First-principles data

(001) orthorhombic Zr2ZnC surface (Cmcm), 4.5 Å film by r2SCAN => D(E) averaged from about 0.2 eV below to about 0.2 eV above E_F 0.696 states/eV per atom
tetragonal RhIn2 (I4/mcm) by v2-sregTM => D(E) averaged from about 0.2 eV below to about 0.2 eV above E_F 0.474 states/eV per atom
Fr2TeCl6 (Fm-3m) by HSE06 => enthalpy of formation -1.33 eV per atom
HfTa3Mn8 (P3m1), Co substituting for Mn (site 4 of 4), 12.5% Co by AM05 => D(E) averaged from about 0.4 eV below to about 0.4 eV above E_F 1.343 states/eV per atom
monoclinic Hf4Zr3C7 (Cm), N(C) defect (site 4 of 7), 1 in 21 by PET-OMAD-S (machine-learned potential) => substitution energy -2.59 eV
rhombohedral Ba2BiTaO6 (R-3), C(O) defect, 1 in 18 by r2SCAN => substitution energy 7.80 eV
tetragonal Y2IrRh (P4/mmm), Au(Rh) defect, 1 in 8 by LDA (remark: doubtful: it includes the strain energy of another functional's geometry) => substitution energy -0.09 eV
monoclinic Y2MnNiO6 (C2/m), neutral V(Y) defect, 40-atom cell by HSE06 => calculated widest band gap in the vicinity of the Fermi level 1.492 eV, calculated energy of the lowest unoccupied state relative to the highest occupied state 0.000 eV, total magnetic moment per cell 17 μ_B, max. atomic spin moment m_s 3.189 μ_B [lab value: Y2MnNiO6 (P21/c): optical gap = 1.68 eV (assuming direct allowed transitions, at an unstated temperature, from a Tauc plot of absorption, on a polycrystal with some impurity phases)]
trigonal Pb2GeBr6 (P-31m), two-dimensional crystal, 2 layers by SG4 => EA 3.99 eV
tetragonal HfZr4CN4 (I4mm), O(N) defect (site 2 of 4), 1 in 20 by PBEsol => substitution energy -1.58 eV
corundum-type In2O3 (R-3c), Ca substituting for In, 1 in 16 by LDA (remark: doubtful: it includes the strain energy of another functional's geometry) => substitution energy -1.08 eV
orthorhombic Ca8Pd3Au3Zn2 (Fmm2) by r2SCAN+rVV10 => mean atomic volume 24.4 A^3/atom
RbSrCl2Br (P4/mbm) by GW (G0W0 from r2SCAN) => calculated direct gap E_g,dir 7.244 eV
rutile TiO2, Sn(Ti) defect, 1 in 8 by r2SCAN50 => calculated widest band gap in the vicinity of the Fermi level 7.090 eV, calculated energy of the lowest unoccupied state relative to the highest occupied state 7.090 eV [lab value: undoped TiO2 (rutile, P42/mnm): band gap = 3.0 eV (bulk)]
monoclinic YPt3P (Pm), neutral V(Pt) defect (9-fold site), 30-atom cell by r2SCAN+SOC => D(E) averaged from about 0.4 eV below to about 0.4 eV above E_F 0.465 states/eV per atom
(110) tetragonal NbFe4Pt5 surface (P4/mmm), 7.7 Å film by HSE06 => calculated bandgap 0.00 eV
(11-20) rhombohedral SmTlS2 surface (R-3m), 6.1 Å film by PBEsol => mean nearest-neighbour (NN) spacing 2.802 Å, separation of the film's two opposite outermost atomic planes 4.038 Å, closest atom–atom distance 2.714 Å
monoclinic InB5P3As3 (Cm), Te(As) defect (next to 3 B and 1 In), 1 in 9 by r2SCAN => unit-cell edge length a 11.14 Å, unit-cell parameter b 3.309 Å, unit-cell parameter c 10.74 Å, mean dopant-site bond length (CN = 4) 2.694 Å, relative change in volume per atom 4.774 %
(110) tetragonal HfZr3Au2 surface (P4mm), 4.6 Å film by r2SCAN => surface energy σ 1.81 J m-2
Ca3SiO (Pm-3m), Ge substituting for Si, 1 in 7 by HISS => calculated widest band gap in the vicinity of the Fermi level 0.688 eV, calculated energy of the lowest unoccupied state relative to the highest occupied state 0.688 eV [lab value: undoped Ca3SiO (Pnma): band gap = 0.87 eV (powder, diffuse reflectance)]
(100) monoclinic InAlS2 surface (C2), 10.0 Å film by PBEsol => surface energy σ 0.13 J m-2
hexagonal La2Zn6Ge3 (P-62m), Al(Zn) defect (7-fold site), 1 in 18 by r2SCAN+SOC (remark: doubtful: it includes the strain energy of another functional's geometry) => substitution energy 0.28 eV
LaPtRhGe2 (P4/nmm) by PBEsol => second-order elastic constant C33 189.8 GPa, second-order elastic constant C44 66.21 GPa, Poisson's ratio (Voigt–Reuss–Hill average) 0.330, polycrystalline longitudinal sound velocity 4.581 km s⁻¹, transverse elastic wave velocity in the polycrystal 2.305 km s⁻¹, Debye temperature from elastic wave velocities 290.5 K
monoclinic Sr2IrPtGa4 (Pm) by r2SCAN => unit-cell edge length a 4.159 Å, unit-cell parameter b 7.369 Å, unit-cell parameter c 6.001 Å, mass per unit volume 8.094 g cm⁻³, mean nearest-neighbour (NN) spacing 2.692 Å, mean separation ⟨d⟩ between platinum and its 6 closest neighbors 2.594 Å
monoclinic Mg2HfZr3N6 (C2/m) by r2SCAN => D(E) averaged from about 0.4 eV below to about 0.4 eV above E_F 0.215 states/eV per atom
SrMnF6 (R-3m), (11-20) surface, 7.1 Å film by PBEsol+U => EA 6.04 eV
trigonal BaIrGeO6 (P312) by r2SCAN (remark: not the ground state; doubtful) => magnetic moment 0.33 μ_B/atom
InGaAlAs3 (C2), neutral Al vacancy (site 2 of 2), 36-atom cell by HSE06 => calculated widest band gap in the vicinity of the Fermi level 1.028 eV, calculated energy of the lowest unoccupied state relative to the highest occupied state 0.000 eV
monoclinic Hf6CuZn5 (C2/m) by HSE06 => D(E) averaged from about 0.4 eV below to about 0.4 eV above E_F 0.462 states/eV per atom
MAX-phase Zr2GaC by SevenNet-0 (machine-learned potential) => bulk modulus 120 GPa
monoclinic Li3H3N2 (Pm), neutral V(N) defect (4-fold site), 32-atom cell, from the pure elements by r2SCAN (remark: doubtful) => defect formation energy 3.30 eV
cubic Mg4Rh8Al3Si (Pm-3m) by r2SCAN => enthalpy of formation -0.89 eV per atom